Simulation summary

According to rigid-ion Morse (force field), orthorhombic ordered Zr₀.₂₅Ti₀.₇₅O₂ (No. 47) has a volume of 11.1 Å³/atom.

According to PBE+D3, Al4SbAs3 (P-43m) has a volume of 24.8 Å³/atom.

According to MACE-MPA-0 (machine-learned potential), beta-AgMgSb has a volume of 22.8 Å³/atom. As measured, AgMgSb (I-4c2) has a volume of 22.27 Å³/atom (diffraction).

According to DFT (PBEsol), rhombohedral Ni₃O₆Te (No. 146) (-1% (0001) biaxial strain) has a volume of 10.1 Å³/atom. Measurements on unstrained Ni3O6Te (R3) find a volume of 10.37 Å³/atom (292 K, diffraction).

According to DFT (PBEsol), tetragonal Fe₂Pd₉Pt (No. 123) has a volume of 14.2 Å³/atom.

According to PBE+D3(BJ), tetragonal OSr (No. 129) has a volume of 16.8 Å³/atom. Experimentally, OSr (Fm-3m) has a volume of 17.18 Å³/atom (diffraction).

According to Stillinger-Weber (force field), zinc-blende HgSe (+1.2% (001) biaxial strain) has a volume of 28.4 Å³/atom. Experimentally, unstrained HgSe (F-43m) has a volume of 27.98 Å³/atom (diffraction).

According to DFT (PBEsol), orthorhombic Cd₂MgSe₃ (No. 36) has a volume of 27.5 Å³/atom.

According to DFT (PBEsol), rhombohedral CSiV₂ (No. 166) (+0.75% (0001) biaxial strain) has a volume of 11.4 Å³/atom.

According to DFT (PBEsol), trigonal ordered W₀.₅Mo₀.₅N (No. 164) has a volume of 9.9 Å³/atom.

At the DFT (PBEsol) level, rock-salt PbTe (Fm-3m) (-1% biaxial strain in the (001) plane) shows a volume of 32.8 Å³/atom. When unstrained PbTe (Fm-3m) is measured, the volume is 33.60 Å³/atom (diffraction).

According to DFT (PBEsol), hcp Co (ε_[0001] = +1%, uniaxial) has a volume of 10.4 Å³/atom. As measured, unstrained Co (P63/mmc) has a volume of 11.08 Å³/atom (diffraction).

According to PET-MAD-S 1.6 (machine-learned potential), zinc-blende InAs (F-43m) has a volume of 28.4 Å³/atom. When it is measured, the volume is 27.79 Å³/atom (diffraction).

At the r2SCAN meta-GGA level, tetragonal Ge₂Ru₂Y (No. 139) shows a volume of 17.6 Å³/atom. As measured, it has a volume of 17.56 Å³/atom (diffraction).

According to RPBE, hcp Au has a volume of 18.5 Å³/atom. As measured, it has a volume of 17.77 Å³/atom (diffraction).

At the DFT-LDA level, cubic HgNi (No. 221) shows a volume of 14.3 Å³/atom. In the lab, HgNi (P4/mmm) shows a volume of 13.99 Å³/atom (diffraction).